First-principles data

* HfSSe (P3m1): SevenNet-l3i5+D3(BJ) (machine-learned potential) shear modulus (Hill average) 25.20 GPa, Young's modulus (Hill average) 63.43 GPa, elastic constant C11 118.1 GPa, elastic constant C12 34.03 GPa, elastic constant C13 17.53 GPa, elastic constant C33 53.97 GPa
* PtSnSe4, isolated sheet, under an in-plane biaxial strain of -2%: LDA ionization potential 5.5 eV
* AlGaNP (P3m1), under 6 GPa: PBEsol0 (remark: doubtful: the run may have ended in a false, metastable or unconverged electronic or spin state) calculated smallest direct gap 0.822 eV
* μ-Fe6Ta7, biaxial ε∥ = +1.6%, (0001) plane: PBEsol magnetic moment 0.4 μB/atom
* SnTiSr2O6 (Fm-3m), biaxial ε∥ = -1%, (001) plane: rigid-ion Morse (force field) volume 13 Å³/atom
* ordered Si0.5Ge0.5 (P-3m1): LDA formation energy 0.0 eV/atom
* MnP-type NiSi (Pnma), biaxial ε∥ = +2%, (001) plane: PBE density of states within about 0.2 eV of the Fermi level 0.264 states/eV per atom, energy relative to the unstrained cell 7.710 meV/atom, mean in-plane stress, positive in tension 5.146 GPa
* ordered Ge0.25Si0.75O2 (C2), biaxial ε∥ = -2%, (100) plane: LDA longest distance from Si to its first shell of neighbours 1.620 Å, strain normal to the (100) plane 0.252 %
* ordered CdS0.8Se0.2 (R3m): PBEsol lattice constant a 4.162 Å, lattice constant c 51.03 Å, density 5.007 g/cm³, mean distance to the nearest neighbour 2.536 Å
* B2NP (Cm): PBE+D3 shear modulus (Hill average) 109.8 GPa, Young's modulus (Hill average) 275.4 GPa, Poisson's ratio (Hill average) 0.254, longitudinal speed of sound in a polycrystal 10.86 km/s, transverse speed of sound in a polycrystal 6.239 km/s, elastic Debye temperature 964.1 K
* ordered MnSe0.5Te0.5 (R3m), collinear AFM, moments changing sign from one (0001) plane to the next: PBEsol largest spin moment on one atom 3.915 μB, energy relative to the ferromagnetic start -223.2 meV per Mn atom
* CsFeS2 (Immm), +1% uniaxial strain along [010]: r2SCAN hole mass (harmonic mean over directions) 1.413 m_e, largest spin moment on one atom 3.270 μB, energy relative to the unstrained cell 0.347 meV/atom, uniaxial stress, positive in tension 0.361 GPa
* SiSSe (P3m1), lattice fixed to that of GeSSe: optB88-vdW elastic constant C33 23.87 GPa, elastic constant C44 12.12 GPa
* wittichenite (BiCu3S3): PBE longest distance from S to its first shell of neighbours 2.621 Å
* RbBF4 (Cmcm): r2SCAN volume 18 Å³/atom [measured: RbBF4 (Pnma): volume 15.61 Å³/atom (diffraction)]
* AuSrSi3 (I4mm), biaxial ε∥ = +0.75%, (001) plane: PBEsol lowest optical phonon at the zone centre (negative if imaginary) 102.5 cm⁻¹
* ZrGeTe4 (Cmc2_1), under uniaxial strain of -3.6% in the [001] direction: PET-MAD-S 1.6+D3(BJ) (machine-learned potential) volume 29 Å³/atom [measured: unstrained ZrGeTe4 (Cmc21): volume 29.04 Å³/atom (150 K, diffraction)]
* ordered SnS0.25Se0.5Te0.25 (Cm): PET-OMat-S (machine-learned potential) lowest optical phonon at the zone centre (negative if imaginary) 31.67 cm⁻¹
* ordered TiSe0.5Te1.5 (P3m1): PBE+D3(BJ) density of states at the Fermi level 0.405 states/eV per atom, shear modulus (Hill average) 13.02 GPa, Young's modulus (Hill average) 35.03 GPa, elastic constant C11 70.72 GPa, elastic constant C12 34.96 GPa, elastic constant C13 23.23 GPa
* Al5Cu2Ni2Rh (Cm), +1.5% shear, axes [001] and [010]: PET-OMat-S (machine-learned potential) energy relative to the unstrained cell 0.567 meV/atom, shear stress 0.881 GPa
* zinc-blende Sn0.5Ge0.5, under 4 GPa: GFN1-xTB (tight binding) shear modulus (Hill average) 21.04 GPa, Young's modulus (Hill average) 58.22 GPa, elastic constant C11 102.5 GPa, elastic constant C12 73.77 GPa, elastic constant C44 27.14 GPa
* WMoSe2Te2 (P3m1), -2% biaxial strain in the (0001) plane: rev-vdW-DF2 hole mass (harmonic mean over directions) 1.689 m_e, mean in-plane stress, positive in tension -3.914 GPa
* zinc-blende InP (F-43m), +1% biaxial strain in the (001) plane, other dimensions held: PBE energy relative to the unstrained cell 2.125 meV/atom, mean in-plane stress, positive in tension 1.265 GPa
* MoSSe, sheet, +1.5% biaxial strain in its plane: r2SCAN ionization potential 5.8 eV
* FeBr2, sheet: PBE lowest optical phonon at the zone centre (negative if imaginary) 93.48 cm⁻¹
* MoW2Nb (Cmm2), under biaxial strain of -3% in the (010) plane, other dimensions fixed: PET-MAD-S 1.6 (machine-learned potential) energy relative to the unstrained cell 42.13 meV/atom, mean in-plane stress, positive in tension -14.58 GPa
* BaSr2Nb3O9 (P4/mmm): PBE (remark: doubtful) density of states within about 0.4 eV of the Fermi level 0.243 states/eV per atom
* MoTiS3Se (P3m1): r2SCAN+rVV10 (remark: doubtful) density of states within about 0.2 eV of the Fermi level 0.112 states/eV per atom
* BaSr2P2O8 (R-3m), +1.5% biaxial strain in the (0001) plane: RPBE hole mass (harmonic mean over directions) 2.250 m_e
* ordered YSc1.5In0.5N3 (Cm), biaxial ε∥ = -1.2%, (001) plane: SevenNet-0 (machine-learned potential) energy relative to the unstrained cell 3.959 meV/atom, mean in-plane stress, positive in tension -4.146 GPa
* 3R-MoS2 (R3m), +3.6% uniaxial strain along [11-20], other dimensions held: PBE+D3(BJ) energy relative to the unstrained cell 14.31 meV/atom, uniaxial stress, positive in tension 7.339 GPa
* ordered TiS1.5Se0.5 (P3m1): PBE+D3(BJ) volume 19 Å³/atom